DFT results

r²SCAN run on trigonal Sr3N2 in P-3m1, No. 164 finished: volume per atom = 25 Å³/atom
r²SCAN run on hexagonal K2Se2 in P-62m, No. 189 finished: volume per atom = 35 Å³/atom
r2SCAN+U run on tetragonal V2Cu2BaO8 in I-42d, No. 122 finished: volume per atom = 13 Å³/atom [experiment: volume = 12.72 Å³/atom (diffraction)]
r2SCAN+rVV10 run on trigonal Ca2SrSb2 in P-3m1, No. 164 finished: volume per atom = 36 Å³/atom
r2SCAN+rVV10 run on C4P2F12 in P-1 finished: volume per atom = 13 Å³/atom
r²SCAN run on tetragonal SnZrSb in P4/nmm, No. 129 finished: volume per atom = 24 Å³/atom
r2SCAN+rVV10 run on tetragonal K2Rb2OBr2 in I4/mmm, No. 139 finished: volume per atom = 32 Å³/atom
r²SCAN run on Zn2TiO4 in P4322 finished: volume per atom = 11 Å³/atom [experiment: volume = 10.81 Å³/atom (diffraction)]
r²SCAN run on NbV2P in P42/n finished: volume per atom = 14 Å³/atom
r²SCAN run on hexagonal CoMo3Zr2 in P63/mmc, No. 194 finished: volume per atom = 17 Å³/atom
r²SCAN run on tetragonal NbLaSi in P4/nmm, No. 129 finished: volume per atom = 23 Å³/atom
r2SCAN+rVV10 run on orthorhombic Cu2CsCl3 in Cmcm, No. 63 finished: volume per atom = 24 Å³/atom [experiment: volume = 26.35 Å³/atom (diffraction)]
r²SCAN run on tetragonal Sn3Sr5 in I4/mcm, No. 140 finished: volume per atom = 38 Å³/atom [experiment: volume = 36.60 Å³/atom (diffraction)]
r2SCAN+rVV10 run on monoclinic Nb5Se8 in C2/m, No. 12 finished: volume per atom = 21 Å³/atom
r²SCAN run on K2C2O4 in Pbam finished: volume per atom = 14 Å³/atom [experiment: volume = 14.35 Å³/atom (diffraction)]
r²SCAN run on Zn2SnSiP4 in I-4 finished: volume per atom = 21 Å³/atom